EAM (force field) run on Fe2AuNi4 in Imm2 finished: Voigt–Reuss–Hill shear modulus = 48.16 GPa, E_Hill = 129.5 GPa, Poisson's ratio νH in the Hill approximation = 0.345, longitudinal wave velocity of the polycrystalline aggregate = 4.351 km s⁻¹, aggregate shear-wave velocity VS = 2.119 km s⁻¹, ΘD (elastic) = 309.4 K
sX-LDA run on Mn2CoInN in P4/mmm finished: maximum local spin moment = 4.162 μ_B
MACE-MPA-0 (machine-learned potential) run on MgInF5 in C2/c (remark: without LO-TO splitting) finished: top zone-centre optical mode = 563 cm^-1
PET-OMAD-S (machine-learned potential) run on NbW5 in C2/m finished: bulk modulus B0 = 268 GPa
PET-OMAD-S (machine-learned potential) run on SiO2 in Ia-3d, -0.75% biaxial strain in the (111) plane finished: volume per atom = 17.3 Å^3/atom [experiment: unstrained SiO2 (P3121): volume = 12.62 Å³/atom (diffraction)]
r2SCAN run on Y4InS3 in I4/mmm finished: a = 5.734 angstrom, c = 11.43 angstrom, density = 5.010 g/cm³, mean NN distance = 2.823 angstrom
PET-MAD-S 1.6 (machine-learned potential) run on HfNbGaC in Pm finished: formation enthalpy = -0.75 eV atom⁻¹
optB88-vdW run on chalcopyrite CdGeAs2 finished: formation enthalpy = -0.09 eV atom⁻¹ [experiment: formation enthalpy = -64.8 kJ/mol]
LAK run on Y3MnO in P4/mbm finished: net magnetization = 0.73 μB per atom
PBEsol run on ZnZrF6 in P-31c finished: density = 3.994 g/cm³, mean NN distance = 2.014 angstrom, a = 5.201 angstrom, c = 9.604 angstrom, average distance from the Zr site to its 6 nearest neighbors = 2.012 angstrom
HSE06 run on RaAs2O6 in P-31m, +2.4% uniaxial strain along [1-100] finished: volume per atom = 14.1 Å^3/atom
HSE06 run on SrAuAs in P-6m2 finished: elastic tensor component C33 = 88.48 GPa, elastic tensor component C44 = 22.95 GPa, Poisson's ratio νH in the Hill approximation = 0.272, longitudinal wave velocity of the polycrystalline aggregate = 3.619 km s⁻¹, aggregate shear-wave velocity VS = 2.024 km s⁻¹, ΘD (elastic) = 229.1 K
HSE06 run on Pb4CdTe5 in I4/mmm, +1% biaxial strain in the (001) plane finished: relative change in the (001) interplanar spacing = -0.185 %
PBEsol+DMFT run on Ti2WAl in P4/mmm finished: maximum long-time d-shell magnetic moment in the paramagnetic phase = 0.076 μ_B, instantaneous d-shell moment (maximum over sites) = 1.613 μ_B, m*/m_band = 1.093
PBEsol run on UCu2P2 in P-3m1, +1.5% biaxial strain in the (10-10) plane finished: c = 6.406 angstrom, density = 8.624 g/cm³, mean NN distance = 2.409 angstrom, minimum first-shell distance around Cu = 2.321 angstrom, d_max from Cu to its first coordination shell = 2.387 angstrom, relative change in the (10-10) interplanar spacing = -1.192 %
mBJ run on β-NaFeO2-type ZnGeN2, -1% uniaxial strain along [001] finished: computed min. direct gap = 3.026 eV [experiment: unstrained ZnGeN2 (Pna21): band gap = 3.2 eV (powder, diffuse reflectance at room temperature)]